Ge2P2Te, sheet, -2.4% biaxial strain in its plane; DFT (LDA) (remark: without LO-TO splitting); top zone-centre optical mode: 389 1/cm
SrBi$_2$Te$_4$, sheet; HSE06@PBE; computed E$_g$: 1.75 eV
CoNiSi$_4$ (P4/mmm), +2% isotropic strain within the (001) plane; r²SCAN+rVV10; average volume per atom: 12.8 Å³ per atom
Ta$_2$W$_3$ (Fmmm), under uniaxial strain of -1% in the [100] direction; EAM (force field); energy difference ΔE with respect to the unstrained lattice: 1.399 meV per atom; σ$_{uniaxial}$ (tensile > 0): -2.697 GPa
rutile MgF$_2$ (P4$_2$/mnm), external pressure of 2.5 GPa; hybrid DFT (HSE06); computed E$_g$: 9.68 eV; vs experiment: MgF2 (P42/mnm) at ambient pressure: band gap = 12.4 eV (reflectance)
Ba2ZrSnO6 (P4/mmm), at 12 GPa; HSE06@PBE; computed E$_g$: 5.54 eV; vs experiment: BaZr0.5Sn0.5O3 (alloy, Pm-3m) at ambient pressure: band gap = 4.2 eV (UV-vis diffuse reflectance at room temperature)
InGaO$_3$ (P6$_3$/mmc); DFT (PBE); total (electronic + ionic) dielectric constant: 13.3
Mo$_4$SSe$_7$ (P3m1), -2.4% isotropic strain within the (0001) plane; PBE+D3(BJ); energy difference ΔE with respect to the unstrained lattice: 17.11 meV per atom; direction-averaged in-plane stress σ$_{ip}$ (positive for tension): -5.979 GPa
VSn$_2$ (P6$_4$22), under uniaxial strain of +2.4% in the [0001] direction; PW91; computed E$_g$: 0.00 eV
SnGeSi$_2$O$_8$ (Pm), -2.25% isotropic strain within the (100) plane; DFT (r2SCAN); energy difference ΔE with respect to the unstrained lattice: 13.98 meV per atom; direction-averaged in-plane stress σ$_{ip}$ (positive for tension): -10.53 GPa
1T-TiTe2 (P-3m1), at 1 GPa; DFT (LDA); density of states N(E) averaged over approximately E$_F$ ± 0.2 eV: 0.483 states/eV per atom; average band velocity magnitude at E$_F$: 4.645 10⁵ m/s
PbSiGe$_6$ (Amm2), under uniaxial strain of -1.6% in the [010] direction; PET-OMat-S (machine-learned potential); average volume per atom: 25.4 Å³ per atom
ScInSe$_3$, sheet; hybrid DFT (HSE06); computed E$_g$: 1.50 eV
wüstite (FeO); DFT (LDA); density of states N(E) averaged over approximately E$_F$ ± 0.2 eV: 0.841 states/eV per atom; average band velocity magnitude at E$_F$: 2.859 10⁵ m/s; spin polarization P close to the Fermi level: -58.21 %; highest spin magnetic moment among all atomic sites: 3.487 Bohr magnetons; vs experiment: ordered moment = 4.03 μB (for Fe, for the composition Fe₀.₉₉O, at 8 K, by neutron diffraction, on a powder)
SnSi$_2$O$_6$ (C222), +3% isotropic strain within the (100) plane; DFT (PBE); average volume per atom: 17.1 Å³ per atom
In$_4$AsN$_3$ (Cm); DFT (r2SCAN); average volume per atom: 18.4 Å³ per atom
PbTiO$_3$ (Amm2); GW (G0W0@PBE); computed smallest direct gap: 3.816 eV
CoNi$_6$O$_8$ (I4/mmm); PBE+U; magnetic moment per atom: 0.00 Bohr magnetons per atom
TiSiO4 (P21); DFT (r2SCAN); computed smallest direct gap: 4.579 eV
NiCoPd (P3m1); SevenNet-0 (machine-learned potential); C$_{44}$: 48.87 GPa; polycrystalline Poisson's ratio ν (Hill average): 0.367; polycrystalline longitudinal elastic wave velocity v$_l$: 5.353 km/s; transverse wave speed c$_T$ in a polycrystalline solid: 2.452 km/s; Debye temperature from elastic constants: 353.1 K
Cd2HgS2Se (P3m1), +1.6% biaxial strain in the (0001) plane, other dimensions held; DFT (PBE); frequency of the lowest Γ-point optical mode (negative values denote imaginary frequencies): 27.55 1/cm
GeC (P6$_3$/mmc), external pressure of 0.5 GPa; r²SCAN+D3(BJ) (remark: doubtful); frequency of the lowest Γ-point optical mode (negative values denote imaginary frequencies): 49.11 1/cm
Nb$_2$S$_3$Te (P3m1); PBE+D3(BJ); average volume per atom: 20.2 Å³ per atom
SrAl$_2$HfO$_6$ (P4/mmm); DFT (r2SCAN); mass density: 6.938 g/cc; average nearest-neighbor distance ⟨d$_{NN}$⟩: 1.974 Å; cell parameter a: 3.679 Å; lattice constant c: 7.359 Å; mean distance d$_{avg}$ of the 12 nearest atoms from the Sr site: 2.719 Å
Ta$_4$WN$_5$ (P$\bar{6}$m2); PET-OMat-S (machine-learned potential); frequency of the lowest Γ-point optical mode (negative values denote imaginary frequencies): 72.86 1/cm
LiNiO$_6$Cl (P312), -1% isotropic strain within the (11$\bar{2}$0) plane; PET-MAD-S 1.6 (machine-learned potential); energy difference ΔE with respect to the unstrained lattice: 1.170 meV per atom; direction-averaged in-plane stress σ$_{ip}$ (positive for tension): -2.050 GPa
HfZrNb$_2$N$_4$ (Pmm2); DFT (LDA); density of states N(E) averaged over approximately E$_F$ ± 0.2 eV: 0.437 states/eV per atom
beta-Sn (I4$_1$/amd), -1.5% isotropic strain within the (001) plane; GFN1-xTB (tight binding); average volume per atom: 21.6 Å³ per atom; vs experiment: unstrained Sn (I41/amd): volume = 27.05 Å³/atom (diffraction)
ReSSe, sheet; DFT (PBEsol); average nearest-neighbor distance ⟨d$_{NN}$⟩: 2.434 Å; height difference Δz between the highest and lowest atoms: 3.443 Å; cell parameter a: 3.071 Å; mean distance d$_{avg}$ of the 6 nearest atoms from the Re site: 2.474 Å
InAl5 (C2/m); DFT (PBE); average volume per atom: 18.4 Å³ per atom
NiFe (R-3m), +1.5% biaxial strain in the (0001) plane, other dimensions held; DFT (PBEsol); density of states N(E) averaged over approximately E$_F$ ± 0.2 eV: 0.908 states/eV per atom; average band velocity magnitude at E$_F$: 3.415 10⁵ m/s; spin polarization P close to the Fermi level: -57.87 %; highest spin magnetic moment among all atomic sites: 2.473 Bohr magnetons; direction-averaged in-plane stress σ$_{ip}$ (positive for tension): 6.583 GPa; vs experiment: unstrained NiFe (alloy, Fm-3m): ordered moment = 2.6 μB (for Fe, neutron diffuse scattering)
zinc-blende HfC (F-43m); PET-OMAD-S (machine-learned potential); average volume per atom: 15.6 Å³ per atom